BaCu3GaS4 (P3221): calculated and measured properties

Band gap
- calculated, HSE06: 2.36 eV
- calculated, r2SCAN: 1.48 eV
- expt.: 2.2 eV (UV-vis diffuse reflectance)